PBEsol gives Ti2NbVN4 (space group R3m) (+3% biaxial strain in the (10-10) plane) a lattice parameter a of 2.951 Å, a length of lattice vector c of 30.22 Å, a ρ of 6.303 g/cm³, an average distance from each atom to its closest neighbor of 2.090 Å, a shortest N–neighbor distance in the first coordination shell of 2.043 Å and a distance from N to its farthest first-shell neighbor of 2.221 Å. r2SCAN predicts that O6 Pb1 Sn1 Sr2 (space group I4/m) (at 6 GPa) has a lattice parameter a of 5.685 Å, a length of lattice vector c of 8.370 Å, a ρ of 7.331 g/cm³ and an average distance from each atom to its closest neighbor of 2.150 Å. PBE gives V2HfMoO8 (space group Cmmm) a lattice parameter a of 6.625 Å, a length of lattice vector b of 6.650 Å, a length of lattice vector c of 6.045 Å, a ρ of 6.288 g/cm³ and an average distance from each atom to its closest neighbor of 1.980 Å. PBEsol gives B1 Be2 F2 O3 Rb1 (space group R32) a lattice parameter a of 4.447 Å, a length of lattice vector c of 19.87 Å, a ρ of 2.932 g/cm³, an average distance from each atom to its closest neighbor of 1.609 Å, a shortest Rb–neighbor distance in the first coordination shell of 2.838 Å and a distance from Rb to its farthest first-shell neighbor of 2.838 Å. As measured, B1 Be2 F2 O3 Rb1 (R32) has a = 4.439, c = 19.82 Å (293 K, diffraction). PBE gives Hf3 Sn1 Zr4 (space group Pmm2) a lattice parameter a of 3.230 Å, a length of lattice vector b of 10.20 Å, a length of lattice vector c of 5.537 Å, a ρ of 9.273 g/cm³, an average distance from each atom to its closest neighbor of 3.133 Å and a shortest Hf–neighbor distance in the first coordination shell of 3.107 Å. PBE+U gives Ca2 Fe1 O6 V1 (space group C2/m) a lattice parameter a of 9.343 Å, a length of lattice vector b of 5.429 Å, a length of lattice vector c of 5.446 Å and an angle between the a and c axes of the conventional cell of 125.3 deg. PBE predicts that an atomically thin sheet of Cd1 Cl2 has a lattice parameter a of 3.902 Å, an average distance from each atom to its closest neighbor of 2.676 Å and a thickness between the outermost atoms of 2.889 Å. PBE+U predicts that Li1 Mn8 Na3 O16 (space group Pm) has a lattice parameter a of 8.959 Å, a length of lattice vector b of 2.904 Å, a length of lattice vector c of 11.28 Å and an angle between the a and c axes of the conventional cell of 90.10 deg. PBE+D3(BJ) predicts that Mo2 Nb1 Re1 S8 (space group P-6m2) (-1.5% biaxial strain in the (0001) plane) has a lattice parameter a of 3.155 Å, a length of lattice vector c of 23.85 Å, a ρ of 5.876 g/cm³, an average distance from each atom to its closest neighbor of 2.406 Å, a shortest Re–neighbor distance in the first coordination shell of 2.390 Å and a distance from Re to its farthest first-shell neighbor of 2.390 Å. PBE+D3(BJ) gives H2 Mg4 O5 (space group P-3m1) a lattice parameter a of 3.029 Å, a length of lattice vector c of 11.92 Å, a ρ of 3.143 g/cm³, an average distance from each atom to its closest neighbor of 1.694 Å, a shortest Mg–neighbor distance in the first coordination shell of 2.047 Å and a distance from Mg to its farthest first-shell neighbor of 2.131 Å. rev-vdW-DF2 gives Sb4SeTe5 (space group Cm) a lattice parameter a of 15.25 Å, a length of lattice vector b of 4.242 Å, a length of lattice vector c of 9.804 Å, a ρ of 6.331 g/cm³, an average distance from each atom to its closest neighbor of 2.861 Å and an angle between the a and c axes of the conventional cell of 95.21 deg. PBE predicts that hcp Fe (space group P6_3/mmc) (-1.5% uniaxial strain along [11-20]) (remark: doubtful) has a lattice parameter a of 2.456 Å, a length of lattice vector c of 3.896 Å, a ρ of 9.200 g/cm³, an average distance from each atom to its closest neighbor of 2.404 Å, a shortest Fe–neighbor distance in the first coordination shell of 2.404 Å and a distance from Fe to its farthest first-shell neighbor of 2.456 Å. When unstrained Fe (cubic) is measured, the density is 7.87 g/cm³.